{"compound": "ZnIn₂GeN₄", "space_group": "I-42m", "method": "PBEsol", "atomic volume [Å³ per atom]": 13.3}
{"compound": "Au₂SnSb", "space_group": "P4/mmm", "method": "HSE06", "atomic volume [Å³ per atom]": 23.1}
{"compound": "AgBC₄N₄", "space_group": "P-43m", "system": "-0.8% biaxial strain in the (001) plane", "method": "LDA", "atomic volume [Å³ per atom]": 17.9}
{"compound": "PdTl₆", "space_group": "P4/mmm", "method": "SOGGA", "atomic volume [Å³ per atom]": 26.1}
{"compound": "S", "space_group": "R-3m", "method": "LDA", "atomic volume [Å³ per atom]": 19.3, "observed": "S (Fddd): volume = 25.76 Å³/atom (298 K, diffraction)"}
{"compound": "A-Ce₂O₃", "method": "PBEsol", "atomic volume [Å³ per atom]": 14.8, "observed": "Ce2O3 (P321): volume = 15.80 Å³/atom (diffraction)"}
{"compound": "In₄Cd₃", "space_group": "R-3m", "system": "at 4.5 GPa", "method": "LDA", "atomic volume [Å³ per atom]": 21.6}
{"compound": "Rb2TeCl4Br2", "space_group": "I4/mmm", "method": "HSE06", "atomic volume [Å³ per atom]": 33.5}
{"compound": "W3GaC2", "space_group": "P63/mmc", "system": "at 4 GPa", "method": "PBEsol", "atomic volume [Å³ per atom]": 12.0}
{"compound": "CdSnAsP", "space_group": "P1", "method": "PET-OMat-S (machine-learned potential)", "atomic volume [Å³ per atom]": 27.8}
{"compound": "ScAgZnAl", "space_group": "F-43m", "method": "r²SCAN", "atomic volume [Å³ per atom]": 16.9}
{"compound": "In6GaAlN8", "space_group": "P3m1", "system": "+1.2% biaxial strain in the (0001) plane", "method": "GFN1-xTB (tight binding)", "atomic volume [Å³ per atom]": 16.2}